Compound; Symmetry; Case; Theory; Remark; Result; experiment
HfFeGa5; P4/mmm; -3.6% uniaxial strain along [100], other dimensions held; r2SCAN; -; lowest ω_opt(Γ) (< 0 if imaginary) 99.51 cm^-1; -
ZrSi5C6; R3; -; r2SCAN; -; "lowest ω_opt(Γ) (< 0 if imaginary) 148.2 cm^-1; ε_∞ (isotropic average) 8.300; n_∞ (orientational average) 2.881; optical birefringence (extraordinary minus ordinary) 0.050"; -
TlBiF4; P4/mmm; -; PBEsol; -; lowest ω_opt(Γ) (< 0 if imaginary) 46.11 cm^-1; -
Mg2YAg; F-43m; -; HSE06; -; computed energy band gap 0.00 eV; -
CsKH2Cl4; I422; -; r2SCAN+SOC; -; cell volume per atom 27.5 Å3/atom; -
Ti3S2Se4; P3m1; -0.5% biaxial strain in the (0001) plane; optB88-vdW; -; cell volume per atom 21.5 Å3/atom; -
LiLu2NbO6; R3; -; r2SCAN; -; "lowest ω_opt(Γ) (< 0 if imaginary) 111.6 cm^-1; ε_∞ (isotropic average) 4.022; n_∞ (orientational average) 2.006; optical birefringence (extraordinary minus ordinary) -0.063"; -
ZrVAg; P4/nmm; -; HSE06; -; average DOS within approximately ±0.2 eV of the Fermi level 0.623 states/eV per atom; -
PdIn; P6_3/mmc; -; r2SCAN; -; cell volume per atom 20.2 Å3/atom; -
KNbS2; P-6m2; -; r2SCAN; -; reciprocal of the direction-averaged inverse hole effective mass 0.528 m0; -
SrRhSn; P4/nmm; -; MACE-MPA-0 (machine-learned potential); -; enthalpy of formation -0.64 eV per atom; -
ZrNiZnAl; P-3m1; -; PBEsol; without LO-TO splitting; highest-frequency Γ mode without LO–TO splitting 324 cm^-1; -
Ag2Zn2AlInSe6; P1; -; HSE06; -; computed energy band gap 1.24 eV; -
Be2CdZn2Se5; R3m; -; optB88-vdW; -; enthalpy of formation -0.69 eV per atom; -
Pb4CdSTe4; R-3m; -1.6% biaxial strain in the (0001) plane; PET-OMAD-S (machine-learned potential); -; lowest ω_opt(Γ) (< 0 if imaginary) 31.35 cm^-1; -
AgIn4Sb; C2/m; -; PBEsol; -; "cell length a 6.018 Å; b-axis length 9.463 Å; lattice parameter c 5.632 Å; crystal density 7.901 g cm⁻³; mean nearest-neighbour distance 3.062 Å; conventional unit cell angle β 115.5 degrees"; -
Cs2Al2P2S; C2/m; +2% biaxial strain in the (001) plane, other dimensions held; HSE06; -; lowest ω_opt(Γ) (< 0 if imaginary) 47.81 cm^-1; -
Pb5Si3; Pm; -; HSE06; -; cell volume per atom 32.3 Å3/atom; -
ZrTiGe2O8; Immm; -; GW (G0W0 from PBE); -; computed lowest direct bandgap 3.077 eV; -
Mg4AuAl; I422; -; EAM (force field); "doubtful: it relaxed to a cell whose proportions differ from the given one's by over 8%; without LO-TO splitting"; highest-frequency Γ mode without LO–TO splitting 314 cm^-1; -
ZB GaAs; -; +3% uniaxial strain along [001]; PET-OMat-S (machine-learned potential); -; "strain energy 5.103 meV per atom; axial stress under uniaxial loading (tensile positive) 2.283 GPa"; -
anatase TiO2; -; +1.6% uniaxial strain along [001]; r2SCAN; -; cell volume per atom 11.5 Å3/atom; unstrained TiO2 (I41/amd): volume 11.35 Å³/atom (298 K, diffraction)
TlHBr; Immm; -; r2SCAN; -; enthalpy of formation -0.68 eV per atom; -
MgMnCo2; P4/mmm; -0.75% biaxial strain in the (001) plane; r2SCAN+rVV10; -; "average DOS within approximately ±0.2 eV of the Fermi level 0.791 states/eV per atom; ⟨v_F⟩ 2.507 10⁵ m/s; spin polarization near the Fermi level -5.57 %; largest atomic spin magnetic moment 2.529 μ_B; strain energy 0.904 meV per atom; avg. in-plane stress (+ = tension) -1.801 GPa"; -
Hf2RuN3; I4/mmm; -; HSE06; -; average DOS within approximately ±0.2 eV of the Fermi level 0.159 states/eV per atom; -
wolframite InTaO4; -; +0.5% uniaxial strain along [010]; TASK; -; computed energy band gap 4.96 eV; -
HfTaN; Cmmm; -; PET-OMAD-S (machine-learned potential); -; lowest ω_opt(Γ) (< 0 if imaginary) 46.07 cm^-1; -
Li2PbGeTe2SSe; Cm; -; optPBE-vdW; -; cell volume per atom 27.3 Å3/atom; -
MgCd2ZnSe4; R3m; -; AM05+U; -; electron band mass 0.10 m0; -
Ta2NbHfN4; Pmm2; -; TM; -; enthalpy of formation -1.32 eV per atom; -
InAl4As2P3; R3m; -; MACE-MPA-0 (machine-learned potential); -; enthalpy of formation -0.47 eV per atom; -
CsRbWF6; P3m1; -; r2SCAN+rVV10; doubtful: it includes the strain energy of another functional's geometry; enthalpy of formation -2.81 eV per atom; -